Within SevenNet-0 (machine-learned potential), ordered Ca₀.₅Sr₀.₅RuO₃ [Imm2] is found to have a V/N of 12.2 Å3/atom. MoW2S9 [Cmmm] (at 2 GPa) was studied in MACE-MPA-0 (machine-learned potential), where its V/N equals 25.8 Å3/atom. Within WC, PbCl2 [P42/mnm] is found to have a V/N of 32.7 Å3/atom. Experiment gives PbCl2 (Pnma) a volume of 25.91 Å³/atom (diffraction). Within GFN1-xTB (tight binding), Ga2 In1 P3 [Cm] is found to have a V/N of 23.5 Å3/atom. Within DFT-PBE, Be1 Cd1 Se1 Te1 [Pmm2] is found to have a V/N of 25.9 Å3/atom. Co3 O4 [Fd3̄m] was studied in CHGNet 0.3.0 (machine-learned potential) (remark: not the ground state), where its V/N equals 9.7 Å3/atom. In experiments on Co3 O4 (Fd-3m), the volume is 9.37 Å³/atom (diffraction). Within RPBE, ordered Sn₀.₅Ge₀.₂₅Si₀.₂₅O₂ [C2] (-1.5% strain applied along the [100] axis) is found to have a V/N of 17.1 Å3/atom. Within DFT-PBE, Hf1 N5 Ti2 V2 [R3m] is found to have a V/N of 9.7 Å3/atom.